Calculated properties

We ran HSE12s on ScGaSe₂Te (Imm2, orthorhombic) (remark: doubtful: it includes the strain energy of another functional's geometry) and found that its energy of mixing from Sc2Se2Te and Ga2Se2Te in the Immm structure is 67.99 meV/atom.
When Cs₂SnP₂ (Ibam, orthorhombic) is calculated with MS-PBEl (remark: doubtful), the electron effective mass is 0.27 m_e.
We ran MACE-MPA-0 (machine-learned potential) on Ti₃MoN₂ (Imma, orthorhombic) and found that its volume is 12.3 Å³/atom.
We ran r²SCAN on MnP-type palladium monosilicide (Pnma, orthorhombic) (ε_biax = -2.4% in the (100) plane) and found that its volume is 14.5 Å³/atom. In experiments on unstrained PdSi (Pnma), the volume is 14.51 Å³/atom (diffraction).
We ran GGA-PBEsol on Al2Ir (C2/m) and found that its density of states within about 0.2 eV of the Fermi level is 0.389 states/eV per atom, its shear modulus (Hill average) is 68.03 GPa, its Young's modulus (Hill average) is 177.7 GPa, its Drude plasma energy (mean over directions) is 4.723 eV, its resistivity times mean free path, ρλ (mean over directions) is 13.63 10⁻¹⁶ Ω m² and its Poisson's ratio (Hill average) is 0.306.
When half-Heusler TiPtGe (F-43m) is calculated with PET-OMat-S+D3(BJ) (machine-learned potential), the formation energy is -0.85 eV/atom.
When rock-salt ZrC (Fm-3m) is calculated with r²SCAN-L, the volume is 13.1 Å³/atom. Measurements on it find a volume of 12.98 Å³/atom (298 K, diffraction).
We ran r²SCAN on AgAlSnS₄ (I4̄, tetragonal) (ε_biax = -0.8% in the (001) plane) and found that its lattice constant a is 5.741 Å, its lattice constant c is 10.21 Å, its density is 3.768 g/cm³, its mean distance to the nearest neighbour is 2.324 Å, its shortest distance from Sn to its first shell of neighbours is 2.414 Å and its longest distance from Sn to its first shell of neighbours is 2.414 Å.
We ran B1WC on Li4SSe (P4/mmm) and found that its calculated smallest direct gap is 3.971 eV.
When WTiMo₂Te₈ (Pmm2, orthorhombic) is calculated with r²SCAN+rVV10 (remark: doubtful: the cell's symmetry or starting geometry may have kept it from a lower structure), the density of states within about 0.4 eV of the Fermi level is 0.442 states/eV per atom.
When CuAl (Pm3̄m, cubic) (ε_biax = +2.4% in the (001) plane) is calculated with BEEF-vdW, the volume is 13.4 Å³/atom. Measurements on unstrained CuAl (C2/m) find a volume of 14.03 Å³/atom (diffraction).
We ran DD-RSH-CAM on InAlSb2 (P-4m2) (+0.8% biaxial strain in the (001) plane) (remark: doubtful: the k-mesh, or the interpolation on it, may be too coarse) and found that its calculated band gap is 1.03 eV.
When cadmium oxide (CdO) (P6₃/m, hexagonal) is calculated with GGA-PBEsol, the shear modulus (Hill average) is 12.69 GPa, the Young's modulus (Hill average) is 36.17 GPa, the elastic constant C11 is 93.86 GPa, the elastic constant C12 is 65.18 GPa, the elastic constant C13 is 76.92 GPa and the elastic constant C33 is 114.0 GPa.
When Sc₂PBi (P6₃/mmc, hexagonal) (external pressure of 2 GPa) is calculated with r²SCAN, the volume is 22.1 Å³/atom.
We ran GGA-PBEsol on Y₃AlAs₄ (R3m, rhombohedral) and found that its hole mass (harmonic mean over directions) is 1.369 m_e.
We ran HSE06+D3(BJ) on Al₄S₄TeSe (Cm, monoclinic) (ε_biax = -4.5% in the (100) plane) and found that its calculated band gap is 0.75 eV.